Simulation summary

When Au4MnO4 in I-42m (+0.75% uniaxial strain along [001]) is calculated with MACE-MPA-0 (machine-learned potential), the V/N is 15.6 Å³ per atom.
When SnSiO$_4$ in P2$_1$/c (uniaxial [100] strain of -1%) is calculated with rigid-ion Morse (force field), the V/N is 10.0 Å³ per atom.
We ran PBE on rutile-type tungsten(IV) oxide and found that its V/N is 11.3 Å³ per atom. As measured, WO2 (P21/c) has a volume of 11.09 Å³/atom (diffraction).
When GeBi2Sb2Te7 in P-3m1 (-0.5% biaxial strain in the (0001) plane) is calculated with rev-vdW-DF2, the V/N is 32.3 Å³ per atom.
We ran LDA on stannite copper zinc tin sulphide (uniaxial [001] strain of +1.6%) and found that its V/N is 19.3 Å³ per atom. As measured, unstrained Cu2ZnSnS4 (I-4) has a volume of 20.02 Å³/atom (293 K, diffraction).
We ran r2SCAN on Cd2HgS3 in I-4m2 (+2% biaxial strain in the (001) plane) and found that its V/N is 25.9 Å³ per atom.
We ran PBEsol on GdNiO$_3$ (gadolinium nickelate) in Pm-3m (at a pressure of 3 GPa) and found that its V/N is 10.1 Å³ per atom.
We ran SevenNet-0 (machine-learned potential) on CaHgOS in P6$_3$mc (-0.8% biaxial strain parallel to (0001)) and found that its V/N is 20.3 Å³ per atom.
When TiO$_2$ (titanium(IV) oxide) in P3$_1$21 is calculated with PBE, the V/N is 20.1 Å³ per atom. When TiO2 (P42/mnm) is measured, the volume is 10.41 Å³/atom (diffraction).
We ran PBEsol on Ba$_2$In$_2$O$_5$ (barium indium oxide) in Pmm2 and found that its V/N is 16.6 Å³ per atom. Experiment gives Ba2In2O5 (Ima2) a volume of 16.97 Å³/atom (diffraction).
When Sr2ZrRuO6 in I4/m is calculated with PBE, the V/N is 13.3 Å³ per atom.
When the manganese nickel oxide MnNiO$_2$ in P4/mmm is calculated with PBE, the V/N is 10.0 Å³ per atom.
We ran PBE on MgZrN2 in R-3m and found that its V/N is 11.6 Å³ per atom.
We ran PBEsol on Th$_3$Pb$_2$ intermetallic in P4/mbm and found that its V/N is 30.5 Å³ per atom.
We ran MACE-MPA-0 (machine-learned potential) on Pd$_4$GeSi in C2/m (remark: doubtful) and found that its V/N is 16.3 Å³ per atom.
We ran CHGNet 0.3.0 (machine-learned potential) on the tantalum tungsten molybdenum silicide TaWMo$_2$Si$_8$ in I-4m2 and found that its V/N is 13.9 Å³ per atom.